Simulation summary

CHGNet 0.3.0 (machine-learned potential) predicts that ZrPt6Si6 (space group P6/mmm) (at 10 GPa) has a mean atomic volume of 15 Å³/atom.
r²SCAN gives hexagonal vanadium diboride ((0001) in-plane biaxial strain of -3%, no out-of-plane cell relaxation) an electronic density of states near the Fermi level (within about 0.2 eV) of 0.367 states/eV per atom, an average v$_F$ of 5.338 10⁵ m/s, a strain energy of 39.60 meV per atom and an avg. in-plane stress (+ = tension) of -28.77 GPa.
PBEsol gives Al1 Li2 Pd1 (space group F$\bar{4}$3m, cubic) a mean atomic volume of 14 Å³/atom. When it is measured, the volume is 13.72 Å³/atom (diffraction).
PBEsol gives Al1 N2 Sc1 (space group P4/mmm, tetragonal) (uniaxially strained by -1% along [100]) a mean atomic volume of 10 Å³/atom.
r²SCAN predicts that Al2 C1 N1 Zr4 (space group P312, trigonal) (remark: doubtful: it includes the strain energy of another functional's geometry) has a ΔE vs. P$\bar{3}$m1 order of -19.53 meV per atom.
WC gives barium zinc tungstate (space group Fm$\bar{3}$m, cubic) (uniaxially strained by -1.2% along [110]) a calculated smallest valence-to-conduction band gap at the same k-point of 3.030 eV.
r²SCAN gives LuTaO4 (space group P-4m2) a directionally averaged hole effective mass (harmonic mean) of 1.305 m_e.
LDA predicts that Br1 Cs2 I5 Sn1 (space group I4mm, tetragonal) (remark: without LO-TO splitting) has a highest phonon wavenumber at q = 0 (without LO–TO splitting) of 185 1/cm.
PBEsol gives Ge3 N8 Si3 (space group P$\bar{6}$, hexagonal) ((0001) in-plane biaxial strain of +2%, no out-of-plane cell relaxation) a mean nearest-neighbor separation of 1.787 Å, a minimum distance from Ge to its nearest neighbors of 1.839 Å and a maximum first-shell bond length around germanium of 1.884 Å.
MACE-MPA-0 (machine-learned potential) predicts that Se1 Zr1 (space group P6$_3$/mmc, hexagonal) (remark: without LO-TO splitting) has a highest phonon wavenumber at q = 0 (without LO–TO splitting) of 226 1/cm.
r2SCAN+D3(BJ) gives Se2 Te2 Ti1 W1 (space group P$\bar{6}$m2, hexagonal) an enthalpy of formation of -0.6 eV/atom.
PBE gives P1 Se3 Sn1 (space group P2$_1$/c, monoclinic) (-3% strain along the [100] axis, no transverse cell relaxation) a mean nearest-neighbor separation of 2.352 Å, a minimum distance from P to its nearest neighbors of 2.198 Å and a maximum first-shell bond length around phosphorus of 2.254 Å.
PBEsol predicts that Al3 In2 P5 (space group Imm2, orthorhombic) (+2% biaxial strain parallel to (100)) has a lowest zone-center optical phonon frequency (negative if imaginary) of 62.56 1/cm.
PBE predicts that Ba3 O9 Sn1 Ti2 (space group Cmm2, orthorhombic) has an average ε$_∞$ of 5.372 and an isotropically averaged refractive index n(λ → ∞) of 2.318.
r2SCAN+D3(BJ) gives O4 Sn3 Zn1 (space group I4mm, tetragonal) (uniaxially strained by -1% along [001]) a mean atomic volume of 17 Å³/atom.
SCAN gives Y2ZrO5 (space group C2/c) (remark: doubtful: it includes the strain energy of another functional's geometry) an enthalpy of formation of -3.9 eV/atom.
PBE predicts that Al1 In1 Sb2 (space group Cm, monoclinic) has a lattice constant a of 6.431 Å, a lattice parameter b of 5.746 Å, a lattice constant c of 6.407 Å, a density of 6.156 g/cm^3, a mean nearest-neighbor separation of 2.855 Å and a lattice parameter β (conventional cell) of 118.6 degrees.
PBE+U predicts that EuCuAlF6 (space group P-31c) has an enthalpy of formation of -3.3 eV/atom.
PBEsol gives Ge1 Si2 Sn2 (space group R3m, rhombohedral) (+2% biaxial strain parallel to (0001)) an electronic density of states near the Fermi level (within about 0.2 eV) of 0.046 states/eV per atom, a strain energy of 8.545 meV per atom and an avg. in-plane stress (+ = tension) of 2.606 GPa.
PET-OMat-S (machine-learned potential) gives Li12 Mo1 N8 Te1 (space group P$\bar{4}$m2, tetragonal) a mean atomic volume of 10 Å³/atom.
PBE gives Cs2 F4 I2 Pd1 (space group C2/m, monoclinic) (+2.4% biaxial strain parallel to (010)) a lattice constant a of 11.14 Å, a lattice parameter b of 7.352 Å, a lattice constant c of 9.031 Å, a density of 3.892 g/cm^3, a mean nearest-neighbor separation of 2.404 Å and a minimum distance from I to its nearest neighbors of 2.869 Å.
WC gives PbGeO2 (space group P4/nmm) (remark: doubtful) a directionally averaged hole effective mass (harmonic mean) of 1.016 m_e.
PET-MAD-S 1.6 (machine-learned potential) predicts that In3Al3AsSb5 (space group P3m1) has a lowest zone-center optical phonon frequency (negative if imaginary) of 25.65 1/cm.
AM05 predicts that Ga2AlAs3 (space group I-4m2) has a CBM effective mass of 0.06 m_e.
PBEsol gives potassium aurate (space group Cmcm, orthorhombic) a density of 5.834 g/cm^3, a mean nearest-neighbor separation of 2.161 Å, a lattice constant a of 4.304 Å, a lattice parameter b of 11.84 Å, a lattice constant c of 5.992 Å and a K-site bond length averaged over the 9 nearest neighbours of 2.957 Å. When KAuO2 (Pmmm) is measured, the density is 7.06 g/cm³ (X-ray powder diffraction).
WC gives Ag6 Al8 Cu1 Pt1 (space group Pmmm, orthorhombic) (in the PtNi$_6$CuAl$_8$ lattice) an electronic density of states near the Fermi level (within about 0.4 eV) of 0.171 states/eV per atom.
PBEsol gives In2AlAs3 (space group Imm2) a calculated smallest valence-to-conduction band gap at the same k-point of 0.285 eV.
PBE predicts that Ge1 Si1 (space group Imm2, orthorhombic) has a mean atomic volume of 22 Å³/atom.
PBEsol gives Co3 Mn1 (space group P4/mmm, tetragonal) (+1% biaxial strain parallel to (001)) a magnetization M of 2.1 μ_B/atom. As measured, unstrained Co0.75Mn0.25 (alloy, Fm-3m) has a saturation moment per atom of 0.5 μB (magnetisation).
r²SCAN gives B2 ruthenium aluminide (-3% biaxial strain parallel to (001)) an electronic density of states near the Fermi level (within about 0.2 eV) of 0.698 states/eV per atom, an average v$_F$ of 6.091 10⁵ m/s, a strain energy of 29.89 meV per atom and an avg. in-plane stress (+ = tension) of -12.13 GPa.
PET-MAD-S 1.6 (machine-learned potential) gives K2NaCl3 (space group I4/mmm) (-1% biaxial strain in the (001) plane) a strain energy of 0.985 meV per atom and an avg. in-plane stress (+ = tension) of -0.577 GPa.
PBEsol predicts that As2 In3 P1 (space group I$\bar{4}$m2, tetragonal) (remark: doubtful) has an elastic stiffness c44 of 33.61 GPa, an isotropic Poisson ratio (VRH) of 0.312, a Vickers hardness (empirical model) of 3.824 GPa, a longitudinal acoustic velocity (polycrystalline average) of 4.174 km/s, a polycrystalline transverse sound velocity of 2.180 km/s and an elastic-constant Debye temperature T$_D$ of 241.2 K.